Computed values

1. Sr17Cu18AuP18 [C2, monoclinic]: HSE06 calculated band-gap energy 0.00 eV
2. Ba5(AsO4)3F [P63/m]: HSE06 calculated band-gap energy 6.22 eV
3. cubic CdO2 [Pa-3]: HSE06 calculated band-gap energy 3.15 eV
4. Li2GeO3 [Cmc21]: r2SCAN calculated band-gap energy 4.37 eV; vs experimental value: optical gap 6.0 eV
5. BiScS2 [P2_1/m, monoclinic]: r2SCANh calculated band-gap energy 0.00 eV
6. V16Se15I [Cm, monoclinic]: HSE06 calculated band-gap energy 0.00 eV
7. Ba2PI [R-3m]: HSE06 calculated band-gap energy 1.98 eV
8. Zn35NbO36 [Cm, monoclinic]: HSE06 calculated band-gap energy 0.00 eV
9. GeSb4Te6S [P-3m1]: HSE06+D3 calculated band-gap energy 0.18 eV
10. Ga4SnSb2Te [I-4, tetragonal]: HSE06 calculated band-gap energy 0.60 eV
11. Cu3(AsO4)2 [P-1, triclinic]: HSE06 calculated band-gap energy 3.91 eV
12. ZnIn2SeS3 [P2/m, monoclinic]: HSE06 calculated band-gap energy 2.14 eV
13. BaY2O4 [Pnma, orthorhombic]: HSE06 calculated band-gap energy 4.85 eV
14. Hf2Fe3Cu [P6_3/mmc, hexagonal]: r2SCAN calculated band-gap energy 0.00 eV
15. MgCdZn2Te4 [I-42m]: r2SCAN calculated band-gap energy 1.79 eV
16. Cu16Zn8Sn7RuSe24S8 [P1]: HSE06 calculated band-gap energy 1.09 eV
17. ScW24Mo7 [Fm-3m, cubic]: r2SCAN calculated band-gap energy 0.00 eV
18. K2HgSnS4 [I-42m, tetragonal]: HSE06 calculated band-gap energy 2.96 eV
19. K2LiAlP2 [Ibam, orthorhombic]: HSE06 calculated band-gap energy 2.69 eV
20. CaZnO2 [Pnma, orthorhombic]: HSE06 calculated band-gap energy 3.75 eV
21. GdMnO3 [Pnma, orthorhombic]: HSE06 calculated band-gap energy 1.80 eV; vs experimental value: optical gap 1.2 eV (roughly, taken as an indirect gap, at an unstated temperature, from a Tauc plot of absorption, on a sol-gel sample)
22. Fe3Al2Ge [C2/m, monoclinic]: r2SCAN+rVV10 calculated band-gap energy 0.00 eV
23. Y16Bi15VO48 [P1, triclinic]: HSE06 calculated band-gap energy 3.16 eV
24. cristobalite-like GeSe2 [I-42d, tetragonal]: HSE06 calculated band-gap energy 2.37 eV; vs experimental value: GeSe2 (amorphous): optical gap 2.25 eV
25. AsTe16Se7O56 [Cm, monoclinic]: HSE06+D3 calculated band-gap energy 0.00 eV
26. M'-LuTaO4: DD-RSH-CAM with spin-orbit coupling calculated band-gap energy 6.94 eV
27. NbMo2B4 [Immm, orthorhombic]: r2SCAN calculated band-gap energy 0.00 eV
28. Ca8La8Fe8RhSn7O48 [P1, triclinic]: r2SCAN+U calculated band-gap energy 0.49 eV
29. apatite-type Ba5V3O12F: HSE06 calculated band-gap energy 5.69 eV
30. Ba2Be2P3 [C2/m, monoclinic]: HSE06 calculated band-gap energy 0.00 eV
31. K2MgZnF6 [Fm-3m]: r2SCAN calculated band-gap energy 6.56 eV
32. CsZnP [P4/nmm, tetragonal]: G0W0 with spin-orbit coupling calculated band-gap energy 0.97 eV